Simulation summary

PET-OMat-S (machine-learned potential) predicts that monoclinic ordered Ga$_{0.5}$Al$_{0.5}$P (space group #12) (P = 2 GPa) has an atomic volume of 21 Å3/atom. GGA-PBEsol predicts that cubic Au$_{5}$Ca (space group #216) has an atomic volume of 19 Å3/atom. r²SCAN predicts that Ca2Al3SnGe4 (space group Cm) has an atomic volume of 23 Å3/atom. Experiment gives HfO3Pb (Pbam) at ambient pressure a volume of 13.97 Å³/atom (diffraction). GGA-PBEsol gives rhombohedral HfO$_{3}$Pb (space group #160) (P = 10 GPa) an atomic volume of 13 Å3/atom. PET-OMAD-S (machine-learned potential) predicts that RbTaSI2Cl2 (space group C2) has an atomic volume of 34 Å3/atom. PET-OMAD-S (machine-learned potential) predicts that rhombohedral ordered MgS$_{0.25}$Te$_{0.75}$ (space group #160) has an atomic volume of 30 Å3/atom. vdW-DF-C09 predicts that NaLi2YSb2 (space group P-3m1) has an atomic volume of 22 Å3/atom. HSE gives Ga3Al2PAs4 (space group R3m) (-1.6% uniaxial strain along [11-20]) an atomic volume of 22 Å3/atom. Experiment gives S3Sn2 (Pnma) a volume of 23.28 Å³/atom (diffraction). DFT-LDA predicts that trigonal S$_{3}$Sn$_{2}$ (space group #164) has an atomic volume of 22 Å3/atom. HISS predicts that monoclinic Ba$_{2}$CaNbO$_{6}$ (space group #12) (-4.5% axial strain in the [100] direction) has an atomic volume of 15 Å3/atom. HSE gives monoclinic Ge$_{2}$MoSi$_{2}$Ti (space group #5) an atomic volume of 14 Å3/atom. DFT-LDA gives cubic CoFeMoPb (space group #216) an atomic volume of 14 Å3/atom. rSCAN gives trigonal Au$_{2}$Se (space group #164) an atomic volume of 20 Å3/atom. GGA-PBEsol gives orthorhombic N$_{3}$Sc$_{2}$Zr (space group #71) an atomic volume of 11 Å3/atom. HSE gives CsZnInBr6 (space group P312) an atomic volume of 38 Å3/atom. MACE-MPA-0 (machine-learned potential) gives Sr4Ti3O10 (space group I4/mmm) an atomic volume of 13 Å3/atom.